{"compound": "Hf4ZrS9Se", "space_group": "P3m1, No. 156", "method": "SevenNet-l3i5+D3(BJ) (machine-learned potential)", "remark": "without LO-TO splitting", "highest Γ-point phonon frequency [cm^-1]": 369}
{"compound": "C23H11F5O2S2", "space_group": "P-1, No. 2", "method": "PET-OMat-S+D3(BJ) (machine-learned potential)", "remark": "doubtful: the cell isn't fully relaxed; without LO-TO splitting", "highest Γ-point phonon frequency [cm^-1]": 3197}
{"compound": "LaAuSe2", "space_group": "Pc, No. 7", "method": "DFT (PBEsol)", "remark": "without LO-TO splitting", "highest Γ-point phonon frequency [cm^-1]": 261}
{"compound": "gray As", "space_group": "R-3m", "observed": "highest zone-centre phonon = 255.7 cm⁻¹ (single crystal, Raman scattering at room temperature)", "method": "DFT-LDA", "remark": "without LO-TO splitting", "highest Γ-point phonon frequency [cm^-1]": 237}
{"compound": "elpasolite Rb2KYF6", "space_group": "Fm-3m, No. 225", "method": "DFT (PBEsol)", "remark": "without LO-TO splitting", "highest Γ-point phonon frequency [cm^-1]": 501}
{"compound": "La3O", "space_group": "P6322, No. 182", "method": "HSE06 hybrid DFT", "remark": "without LO-TO splitting", "highest Γ-point phonon frequency [cm^-1]": 245}
{"compound": "Y4SeO2", "space_group": "R-3m, No. 166", "method": "DFT (PBEsol)", "remark": "without LO-TO splitting", "highest Γ-point phonon frequency [cm^-1]": 342}
{"compound": "NiCu2Al3", "space_group": "P4/mmm, No. 123", "method": "SevenNet-0 (machine-learned potential)", "remark": "doubtful: it relaxed to a cell whose proportions differ from the given one's by over 8%; without LO-TO splitting", "highest Γ-point phonon frequency [cm^-1]": 313}
{"compound": "W2AlPt", "space_group": "Pmmm", "method": "MACE-MPA-0 (machine-learned potential)", "remark": "without LO-TO splitting", "highest Γ-point phonon frequency [cm^-1]": 255}
{"compound": "Sc2Pd4ZnIn", "space_group": "R-3m, No. 166", "method": "PET-OMAD-S (machine-learned potential)", "remark": "without LO-TO splitting", "highest Γ-point phonon frequency [cm^-1]": 225}
{"compound": "BaLa2SnO6", "space_group": "R-3, No. 148", "method": "SG4", "remark": "without LO-TO splitting", "highest Γ-point phonon frequency [cm^-1]": 588}
{"compound": "LiBa2CuAs2", "space_group": "P-6m2", "method": "PET-OMat-S (machine-learned potential)", "remark": "without LO-TO splitting", "highest Γ-point phonon frequency [cm^-1]": 368}
{"compound": "GdCoAl2", "space_group": "Cmmm, No. 65", "method": "MACE-MPA-0 (machine-learned potential)", "remark": "without LO-TO splitting", "highest Γ-point phonon frequency [cm^-1]": 412}
{"compound": "Mg3Sn2Se2Te3", "space_group": "C2/m, No. 12", "method": "DFT (PBEsol)", "remark": "without LO-TO splitting", "highest Γ-point phonon frequency [cm^-1]": 255}
{"compound": "MnBeSeTe", "space_group": "P3m1, No. 156", "method": "MACE-MPA-0 (machine-learned potential)", "remark": "without LO-TO splitting", "highest Γ-point phonon frequency [cm^-1]": 479}
{"compound": "Cs2K2ZrSe4", "space_group": "C222, No. 21", "method": "DFT (PBEsol)", "remark": "without LO-TO splitting", "highest Γ-point phonon frequency [cm^-1]": 277}